Computed values

CdZnSe2 (P-4m2) / PBEsol / calculated Eg (direct): 0.716 eV [measured: CdZnSe2 (alloy, F-43m): band gap = 2.1 eV (experimental value quoted from Adachi's 2009 compilation)]
Li3As (lithium arsenide) (P63/mmc) / PBE / calculated Eg (direct): 1.786 eV
Li3Sb (Fm-3m) / GW (G0W0 from PBEsol) / calculated Eg (direct): 3.224 eV [measured: Li3Sb (Fm-3m): smallest direct gap = 3.1 eV (film, optical)]
GaBP2 (P-4m2), on the lattice of GaBAs2 / LAK / calculated Eg (direct): 1.544 eV
GaBaGeH (P3m1) / HSE06@PBE / calculated Eg (direct): 0.600 eV
zinc-blende indium phosphide (F-43m), -1.2% uniaxial strain along [110] / HSE06@PBE / calculated Eg (direct): 1.313 eV [measured: unstrained InP (zincblende, F-43m): band gap = 1.34 eV (300 K)]
Al2GaP2As (P3m1), +1% biaxial strain in the (0001) plane / LDA / calculated Eg (direct): 1.432 eV
cubic calcium fluoride, -1.5% biaxial strain in the (001) plane / GW (G0W0 from PBE) / calculated Eg (direct): 10.96 eV [measured: unstrained CaF2 (Fm-3m): smallest direct gap = 12.1 eV (far-UV reflectance)]
rock-salt lithium chloride (Fm-3m), +1.5% biaxial strain in the (110) plane / GW (G0W0 from PBE) / calculated Eg (direct): 8.777 eV [measured: unstrained LiCl (NaCl structure, Fm-3m): band gap = 9.4 eV]
PbBr2 (lead bromide) (Fm-3m) / GW (G0W0 from PBEsol) / calculated Eg (direct): 3.843 eV [measured: PbBr2 (Pnma): optical gap = 3.97 eV (8 K, polarized reflectance)]
ZnMgSSe (P3m1), at 1.5 GPa / LDA (VWN) / calculated Eg (direct): 1.586 eV
InScN2 (R-3m) / PBE / calculated Eg (direct): 2.621 eV
antifluorite magnesium stannide (Fm-3m) / r2SCAN+D3(BJ)-ATM / calculated Eg (direct): 2.081 eV [measured: smallest direct gap = 1.2 eV]
rock-salt strontium selenide (Fm-3m), -2.4% uniaxial strain along [110], other dimensions held / PBEsol / calculated Eg (direct): 2.479 eV [measured: unstrained SrSe (NaCl type, Fm-3m): smallest direct gap = 4.47 eV (single crystal, 2 K, direct gap at X point)]
rhombohedral potassium niobate, at 4 GPa / GW (G0W0 from PBE) / calculated Eg (direct): 4.057 eV
GaAlN2 (R-3m), on the lattice of InAlN2 / PBE0@PBE / calculated Eg (direct): 3.402 eV